{"compound": "LaScSi", "space_group": "I4/mmm", "method": "DFT-PBEsol", "calculated band gap [eV]": 0.00}
{"compound": "FeNi5", "space_group": "Pmmm", "system": "+3.38% shear strain between [001] and [010]", "method": "DFT-PBEsol", "calculated band gap [eV]": 0.00}
{"compound": "CdNiLa2O6", "space_group": "R-3, No. 148", "system": "ordered R-3 structure with 50% unlike-atom pairs", "method": "PBE0", "calculated band gap [eV]": 3.40}
{"compound": "SrWO4", "space_group": "P2/c", "system": "+3% uniaxial strain along [001], other dimensions held", "method": "DFT-HSE06", "calculated band gap [eV]": 4.64}
{"compound": "Mg7Se5Te2", "space_group": "R3m", "method": "DFT-HSE06", "calculated band gap [eV]": 2.45}
{"compound": "barium copper sulfide fluoride", "space_group": "P4/nmm, No. 129", "method": "PBE0", "calculated band gap [eV]": 3.47, "experiment": "optical gap = 3.2 eV (at about 300 K)"}
{"compound": "Be3MgGe4P8", "space_group": "C2, No. 5", "system": "under biaxial strain of -1.5% in the (001) plane", "method": "DFT-HSE06", "calculated band gap [eV]": 1.62}
{"compound": "27H-carborundum", "system": "+0.5% uniaxial deformation along [11-20]", "method": "MS1", "calculated band gap [eV]": 2.33, "experiment": "unstrained SiC (phase not stated): band gap = 2.9 eV"}
{"compound": "indium(II) selenide", "space_group": "C2/m, No. 12", "method": "r²SCANh", "calculated band gap [eV]": 2.02, "experiment": "InSe (phase not stated): band gap = 1.3 eV (300 K)"}
{"compound": "C6HF5O", "space_group": "Cc, No. 9", "method": "r²SCAN+D3(BJ)", "calculated band gap [eV]": 3.29}
{"compound": "PtIrBaO6", "space_group": "P312, No. 149", "system": "under biaxial strain of -0.5% in the (0001) plane", "method": "DFT-r2SCAN", "remark": "doubtful: the gap is so narrow that the bands may be crossed or inverted", "calculated band gap [eV]": 0.14}
{"compound": "SbAuF6", "space_group": "R-3, No. 148", "system": "constrained to the RuAuF6 lattice", "method": "DFT (LDA)", "calculated band gap [eV]": 0.00}
{"compound": "Be3MgSe4", "space_group": "P-43m, No. 215", "system": "under biaxial strain of +1.5% in the (001) plane", "method": "B1WC", "calculated band gap [eV]": 3.42}
{"compound": "C20H8N2S4", "space_group": "P21, No. 4", "method": "HSE06+D3(BJ)", "calculated band gap [eV]": 2.52}
{"compound": "ReCrO6", "space_group": "P4/mmm, No. 123", "system": "constrained to the CrMoO6 lattice", "method": "DFT-r2SCAN", "calculated band gap [eV]": 0.00}
{"compound": "K2Fr4ICl5", "space_group": "P-3m1, No. 164", "system": "pressurized to 4 GPa", "method": "HSEsol", "calculated band gap [eV]": 4.33}